Crystal & Space group & System & Functional & Remark & Result & experimental value \\
\hline
trigonal ordered SnS1.5Se0.5 & P3m1, No. 156 & neutral vacancy on the selenium sublattice (V_{Se}), 24 atoms/cell & HSE06@PBE & - & computed largest energy gap near the Fermi level 0.709 eV; computed ε(lowest unoccupied) − ε(highest occupied) 0.709 eV & - \\
tetragonal CdS4Sc2 & I41/amd, No. 141 & copper at the cadmium position (Cu_{Cd}), substituted fraction x = 1/4 & DFT-PBEsol & - & computed largest energy gap near the Fermi level 0.607 eV; computed ε(lowest unoccupied) − ε(highest occupied) 0.000 eV & undoped CdS4Sc2 (spinel, Fd-3m): band gap 2.3 eV \\
monoclinic ordered CdAs0.5P1.5 & C2, No. 5 & neutral cadmium self-interstitial (Cd_{i}), 24 atoms/cell & DFT-PBEsol & - & computed largest energy gap near the Fermi level 0.248 eV; computed ε(lowest unoccupied) − ε(highest occupied) 0.000 eV & - \\
monoclinic MoNbO8V & Cm, No. 8 & fluorine at the oxygen position (F_{O}) (site 5 of 8), 12.5% F substitution & DFT-PBEsol & doubtful: two programs disagree under PBEsol & computed largest energy gap near the Fermi level 0.756 eV & - \\
trigonal ordered W0.25Mo0.75Se0.25Te1.75 & P3m1, No. 156 & - & DFT (r2SCAN) & - & computed largest energy gap near the Fermi level 0.610 eV; computed ε(lowest unoccupied) − ε(highest occupied) 0.610 eV & - \\
monoclinic ordered Ga0.5Al0.5N & Cm, No. 8 & indium at the aluminum position (In_{Al}) (site 1 of 3), substituted fraction x = 1/9 & DFT-PBE & - & computed largest energy gap near the Fermi level 2.663 eV; computed ε(lowest unoccupied) − ε(highest occupied) 2.663 eV & - \\
W3MoS8 & P-6m2 & - & r2SCANh & - & computed largest energy gap near the Fermi level 1.299 eV; computed ε(lowest unoccupied) − ε(highest occupied) 1.299 eV & Mo0.25W0.75S2 (alloy, P63/mmc): band gap 2.27 eV (1 layer, 300 K, scanning tunnelling spectroscopy) \\
BiSbSeTe2 & - & sheet & DFT-PBEsol & - & computed largest energy gap near the Fermi level 0.746 eV; computed ε(lowest unoccupied) − ε(highest occupied) 0.746 eV & - \\
monoclinic silica & C2, No. 5 & silver at the silicon position (Ag_{Si}) (site 2 of 3), substituted fraction x = 1/8 & PBE0@PBE & - & computed largest energy gap near the Fermi level 3.652 eV; computed ε(lowest unoccupied) − ε(highest occupied) 1.528 eV; cell spin magnetic moment 1 μ_B; largest local magnetic moment (spin contribution) 0.160 μ_B & undoped SiO2 (α-quartz, P3121): band gap 8.9 eV \\
trigonal B6N5P & P31m, No. 157 & carbon at the phosphorus position (C_{P}), 25% C substitution & DFT (r2SCAN) & - & computed largest energy gap near the Fermi level 3.959 eV; computed ε(lowest unoccupied) − ε(highest occupied) 0.000 eV & - \\
Sc2InN3 & Immm & neutral Sc-on-In antisite, 30-atom cell & DFT-PBE & - & computed largest energy gap near the Fermi level 0.997 eV; computed ε(lowest unoccupied) − ε(highest occupied) 0.997 eV & - \\
BiSb3Te6 & - & neutral vacancy on the antimony sublattice (V_{Sb}) (site 2 of 3) in a sheet, 20 atoms/cell & hybrid DFT (HSE06) & doubtful: the moment doesn't fit the electron count, so bands are partly filled on this k-mesh & computed largest energy gap near the Fermi level 0.817 eV; computed ε(lowest unoccupied) − ε(highest occupied) 0.000 eV; cell spin magnetic moment 1.5 μ_B; largest local magnetic moment (spin contribution) 0.225 μ_B & - \\
Pb3SnTi2O9 & P1 & neutral Pb vacancy (3-fold site), 45-atom cell & DFT (r2SCAN) & - & computed largest energy gap near the Fermi level 1.986 eV; computed ε(lowest unoccupied) − ε(highest occupied) 0.824 eV & - \\
tetragonal Mg5O7Zn2 & I4/mmm, No. 139 & - & PW91 & - & computed largest energy gap near the Fermi level 2.479 eV; computed ε(lowest unoccupied) − ε(highest occupied) 2.479 eV & - \\
cubic diamond (carbon) & - & substitutional silicon atom (Si_{C}), substituted fraction x = 1/32 & RPBE & - & computed largest energy gap near the Fermi level 3.919 eV; computed ε(lowest unoccupied) − ε(highest occupied) 3.919 eV & undoped C (diamond, Fd-3m): band gap 5.47 eV \\
orthorhombic ordered Sn0.125Si0.375Ge0.5 & Pmm2, No. 25 & carbon at the germanium position (C_{Ge}) (next to 2 Si and 2 Sn), substituted fraction x = 1/16 & PBE0@PBE & - & computed largest energy gap near the Fermi level 1.287 eV; computed ε(lowest unoccupied) − ε(highest occupied) 1.287 eV & - \\